Crystal & Symmetry & System & experiment & Functional & Remark & Result \\
\hline
Ru$_{5}$Rh & Cmmm & - & - & HSE06 hybrid DFT & - & calculated E$_{g}$ 0.0 eV \\
In$_{5}$Ag$_{8}$Ni & Amm2 & - & - & WC & - & near-Fermi-level density of states (DOS, window half-width ≈ 0.4 eV) 0.346 states/eV per atom \\
Mg3Hg2SeTe4 & R3m & +1% biaxial strain in the (0001) plane & - & DFT (PBEsol) & - & harmonic mean of the directional hole effective masses 0.131 m_e; strain energy 1.421 meV per atom; average in-plane stress (tensile positive) 0.707 GPa \\
MgZnLa2In2 & Cmcm & - & - & DFT (PBEsol) & doubtful: it relaxed to a cell whose proportions differ from the given one's by over 8% & near-Fermi-level density of states (DOS, window half-width ≈ 0.4 eV) 0.930 states/eV per atom; modulus of rigidity (Hill average) 22.47 GPa; polycrystalline Young's modulus (Hill) 58.57 GPa; Γ-point frequency of the computational cell's topmost phonon branch 271.4 cm⁻¹; energy relative to the ordered Immm structure 13.08 meV per atom; ν$_{H}$ 0.303 \\
Y2O2Te & I4/mmm & - & - & HSE06 hybrid DFT & - & m$_{e}$* 1.35 m_e \\
NiMg$_{2}$ & I4/mcm & - & - & revTPSS & doubtful: it includes the strain energy of another functional's geometry & ΔE relative to P6222 7.45 meV per atom \\
SnCuPd$_{2}$ & Pmmm & pressurized to 4 GPa & - & HSE06 hybrid DFT & - & near-Fermi-level density of states (DOS, window half-width ≈ 0.4 eV) 0.358 states/eV per atom \\
GaAuS$_{2}$ & I$\bar{4}$2d & - & - & MN12-SX & - & calculated direct gap E$_{g}$,dir 0.972 eV; harmonic mean of the directional hole effective masses 0.329 m_e \\
PdLa$_{4}$O$_{8}$ & Cmmm & - & - & DFT (PBEsol) & - & formation energy -2.7 eV atom⁻¹ \\
PtSnTiS$_{6}$ & Cm & - & - & mBEEF & doubtful & harmonic mean of the directional hole effective masses 0.890 m_e \\
Zn$_{2}$Co$_{4}$HfGe & P4/mmm & - & - & DFT (PBEsol) & - & K$_{0}$ 195 GPa \\
Al$_{2}$NiAg$_{2}$Ru$_{3}$ & P4/mmm & - & - & DFT (PBEsol) & - & magnetic moment 0.2 Bohr magnetons per atom \\
TiS$_{3}$ & P2$_{1}$/m & [100], [010] shear strain component = +3.6% & unstrained TiS3 (P21/m): band gap 1.3 eV & rev-vdW-DF2 & doubtful: the gap is so narrow that the bands may be crossed or inverted & calculated E$_{g}$ 0.1 eV \\
ScCaS$_{2}$ & R$\bar{3}$m & - & - & r2SCAN meta-GGA & - & c$_{13}$ 51.99 GPa; c$_{33}$ 144.2 GPa; c$_{44}$ 70.49 GPa; ν$_{H}$ 0.216; longitudinal sound speed in the polycrystalline material 7.127 km s⁻¹; transverse acoustic velocity v$_{T}$ in polycrystalline form 4.289 km s⁻¹ \\
SrTiO3 & I4/m & - & - & r2SCAN meta-GGA & - & harmonic mean of the directional hole effective masses 2.296 m_e \\
Bi$_{2}$TiHf$_{3}$As$_{2}$ & P$\bar{3}$m1 & P$\bar{3}$m1 ordering, 50% unlike pairs & - & WC & doubtful: it includes the strain energy of another functional's geometry & energy relative to the ordered P3m1 structure 0.063 meV per atom \\
Nb3Ru2Mo4 & P-3m1 & - & - & r2SCAN meta-GGA & - & calculated E$_{g}$ 0.0 eV \\
PdIrSr & Imma & - & - & DFT (PBEsol) & - & formation energy -0.4 eV atom⁻¹ \\
V4WC4N & R-3m & on the lattice of Ti4WC4N & - & AM05 & - & calculated E$_{g}$ 0.0 eV \\
Se & R$\bar{3}$m & pressurized to 8 GPa & Se (P21/c) at ambient pressure: volume 29.81 Å³/atom (299 K, diffraction) & HSE06+D3(BJ) & - & mean atomic volume 20 Å3/atom \\
CsSn4Bi3 & P4/mmm & - & - & TASK & doubtful & near-Fermi-level density of states (DOS, window half-width ≈ 0.2 eV) 0.384 states/eV per atom \\
Li$_{2}$RbCsSSe & Amm2 & - & - & HSE06 hybrid DFT & - & mass density 2.664 g/cc; average distance from each atom to its closest neighbor 2.641 Å; a-axis length 5.249 Å; b-axis lattice constant 5.179 Å; c-axis lattice parameter 15.74 Å; average distance from the Li site to its 4 nearest neighbors 2.449 Å \\
IrMo$_{2}$O$_{6}$ & P$\bar{3}$m1 & pressurized to 7.5 GPa & - & HSE06 hybrid DFT & not the ground state & calculated E$_{g}$ 0.0 eV \\
Rh$_{3}$YB$_{2}$ & P6/mmm & - & - & HSE06 hybrid DFT & - & mean atomic volume 13 Å3/atom \\
In5AlAs4Sb2 & Pmm2 & +1.8% shear strain between [010] and [100] & - & M11 & - & calculated E$_{g}$ 4.3 eV \\
CSe$_{2}$ & P4$_{2}$/mnm & pressurized to 1 GPa & - & r2SCAN+D3(BJ) & - & mean atomic volume 27 Å3/atom \\
ReTiV$_{2}$S$_{8}$ & Pmm2 & Pmm2 ordering, 0% unlike pairs & - & BEEF-vdW & doubtful: it includes the strain energy of another functional's geometry & total energy with respect to the Pmm2 configuration with 57% unlike-atom pairs 3.420 meV per atom \\
PbMg$_{2}$S$_{3}$ & P$\bar{3}$m1 & - & - & HSE06 hybrid DFT & - & calculated direct gap E$_{g}$,dir 2.630 eV \\
C$_{4}$H$_{20}$Cl$_{6}$Ir$_{2}$O$_{6}$ & P$\bar{1}$ & -1.6% equibiaxial strain in (001) & - & HSE06+D3(BJ) & - & calculated E$_{g}$ 3.7 eV \\
Rh2 Ru1 Sn3 U3 & P$\bar{6}$ & +1.5% biaxial strain in the (0001) plane & - & DFT (PBEsol) & - & strain perpendicular to the (0001) plane -1.777 % \\
CaCu4In & F-43m & +3% biaxial strain in the (110) plane, other dimensions held & - & DFT (PBEsol) & - & near-Fermi-level density of states (DOS, window half-width ≈ 0.2 eV) 0.468 states/eV per atom; strain energy 16.91 meV per atom; average in-plane stress (tensile positive) 5.775 GPa \\
AuZrMg & P4/nmm & - & - & HSE06 hybrid DFT & - & c$_{33}$ 94.33 GPa; c$_{44}$ 67.58 GPa; ν$_{H}$ 0.224; longitudinal sound speed in the polycrystalline material 4.075 km s⁻¹; transverse acoustic velocity v$_{T}$ in polycrystalline form 2.431 km s⁻¹; Debye temperature Θ$_{D}$ from the average sound velocity 293.9 K \\